DFT results

Calculations on CuTaS₃ [Pnma] with HSE06+D3 yield a ΔH_f of -0.9 eV/atom.
Calculations on VWO₅ [P4/n] with r2SCAN+U+rVV10 yield a ΔH_f of -2.3 eV/atom.
With LDA, we obtain for InGa₂Te₃ [C2/m] a ΔH_f of -0.3 eV/atom.
With r2SCAN, we obtain for Nb3Ni2Si [Fd-3m] a ΔH_f of -0.4 eV/atom.
Calculations on CuIn2AsTe2 [I-4m2] with r2SCAN yield a ΔH_f of -0.4 eV/atom.
Calculations on C15 HfCr₂ with r2SCAN+rVV10 yield a ΔH_f of 0.1 eV/atom.
Calculations on MnCoGa [I4mm] (spin-restricted) with r2SCAN yield a ΔH_f of 0.2 eV/atom.
Calculations on SrLa₂Te₄ [I4̄2d] with r2SCAN yield a ΔH_f of -1.9 eV/atom.
Calculations on Sc₃Bi₂Se [Immm] with r2SCAN yield a ΔH_f of -1.1 eV/atom.
With r2SCAN, we obtain for YMoO₃ [Pnma] a ΔH_f of -2.8 eV/atom.
With LDA, we obtain for Nb3Se4 [P63/m] a ΔH_f of -0.9 eV/atom.
When Sm(OH)3 (P63/m) is measured, the formation enthalpy is -1292 kJ/mol (298.15 K). Calculations on Sm(OH)₃ [P6₃/m] with HSE06+D3 yield a ΔH_f of -2.1 eV/atom.
Calculations on Mg₃TaIr₄ [Im3̄m] with r2SCAN yield a ΔH_f of -0.6 eV/atom.
Calculations on Ta₄W [I4/m] with r2SCAN+rVV10 yield a ΔH_f of -0.1 eV/atom.
With HSE06, we obtain for Sc₂SeS₂ [Immm] a ΔH_f of -2.1 eV/atom.
Calculations on PrZnSn [Pnma] with r2SCAN yield a ΔH_f of -0.6 eV/atom.
Calculations on GaVO3 [R-3] with r2SCAN+U yield a ΔH_f of -2.3 eV/atom.
Calculations on Na₃Cu₂FeO₆ [C2/m] with r2SCAN+U yield a ΔH_f of -1.3 eV/atom.
Measurements on MgO2 (Pa-3) find a formation enthalpy of -622 kJ/mol (298 K). With r2SCAN, we obtain for cubic magnesium dioxide a ΔH_f of -1.9 eV/atom.
Calculations on SrCu2Sb2 [I4/mmm] with r2SCAN yield a ΔH_f of -0.5 eV/atom.
As measured, Mg2SiO4 (Fd-3m) has a formation enthalpy of -2130 kJ/mol (298.15 K). With r2SCAN+U, we obtain for γ-dimagnesium silicate a ΔH_f of -3.1 eV/atom.
With r2SCAN+rVV10, we obtain for CoPt₃ [Pm3̄m] a ΔH_f of -0.1 eV/atom.
Calculations on Ba₂ZnTeO₆ [C2/m] with r2SCAN yield a ΔH_f of -2.2 eV/atom.
With r2SCAN+rVV10, we obtain for Ag₃SbSe₂S₂ [C2] a ΔH_f of -0.1 eV/atom.
Calculations on AuSiP [R3m] with HSE06+D3 yield a ΔH_f of -0.2 eV/atom.
With r2SCAN+rVV10, we obtain for Cu₂CdSnTe₃S [Cm] a ΔH_f of -0.3 eV/atom.
With r2SCAN+rVV10, we obtain for Ga₅As₃Te₂Se [Pmm2] a ΔH_f of -0.4 eV/atom.
In the lab, AgOCN (P21/m) shows a formation enthalpy of -21.1 kcal/mol (cyanate, 298 K). Calculations on silver(I) cyanate [P2₁/m] with optB86b-vdW yield a ΔH_f of -0.3 eV/atom.
Calculations on Ti₃Sn₇O₂₀ [Cmmm] with HSE06 yield a ΔH_f of -2.1 eV/atom.
Calculations on LuAgTe2 [P3m1] with r2SCANh yield a ΔH_f of -1.1 eV/atom.
With r2SCAN, we obtain for BaNd₂O₄ [Pnma] a ΔH_f of -3.4 eV/atom.
With r2SCAN, we obtain for V₈Tc [I4/mmm] a ΔH_f of -0.1 eV/atom.